First-principles data

* SrMo2O2(P2O7)2 in P21/c: r2SCAN formation energy -2.43 eV atom⁻¹
* Cd7CaTe8 in F-43m: r²SCAN+rVV10 bulk modulus B0 40 GPa
* Ag2SbSe3 in Pnma, (010)-oriented surface: r²SCAN+rVV10 work function Φ 4.94 eV
* PdK2C2 in P-3m1: r²SCAN with spin-orbit coupling Eg (r2SCAN+SOC) 1.51 eV; vs observed: optical gap 2.55 eV (at the absorption edge's inflection point, at an unstated temperature, by diffuse reflectance, on a powder)
* Pd in Fm-3m, (331) surface: r2SCAN work function Φ 4.87 eV; vs observed: Pd (Fm-3m): work function 5 eV (photoelectric)
* La2O4 in P21/m, non-spin-polarized: r²SCAN0 volume per atom 16.0 A^3/atom
* C15 Ir2Sc: r2SCAN ρλ product 20.0 10⁻¹⁶ Ω m², best-axis resistivity scaling figure of merit ρ0 × λ 20.0 10⁻¹⁶ Ω m², resistivity times electron mean free path along the axis where the product is largest 20.0 10⁻¹⁶ Ω m², signed spin polarisation of the current (majority +, minority −) 0.00 %
* MgAg2SiTe4 in I-4, temperature: 300: Boltzmann equation in r²SCAN BTE-calculated mean phonon thermal conductivity κph at 300 K using the r²SCAN functional 1.00 W/(m·K), worst-direction phonon thermal conductivity kph at 300 K (Boltzmann transport, r2SCAN) 0.99 W/(m·K), highest-to-lowest directional ratio of lattice thermal conductivity κl at 300 K obtained by solving the BTE with r2SCAN force constants 1.01, mean fractional phonon linewidth ⟨Γ/ω⟩ at T = 300 K from r²SCAN 4.0 %, off-diagonal share of the lattice thermal conductivity at 300 K from r2SCAN Boltzmann transport 8.61 %
* AgTe2 in Pa-3, (210)-oriented surface: r2SCAN surface energy γ 0.27 J/m2
* Mg2TiO4 in P4122: r²SCANh volume per atom 10.6 A^3/atom
* SrSi6N8 in Imm2: HSE06 formation energy -1.19 eV atom⁻¹
* tetragonal MoBaO4: r²SCAN+U shear elastic modulus 26 GPa, modulus of elasticity in tension 68 GPa
* AgIrNd2 in P21/m, (100)-oriented surface: r2SCAN surface energy γ 0.84 J/m2
* InZn2CuS4 in Pmn21: r2SCAN (remark: without LO-TO splitting) maximum zone-center phonon frequency (no LO-TO splitting) 340 cm-1
* Hg3SbI2Cl in Pm: r²SCAN+rVV10 volume per atom 34.7 A^3/atom
* CdMgO2 in R-3m: perturbation theory (r²SCAN) electronic dielectric constant supplied to AMSET 4.2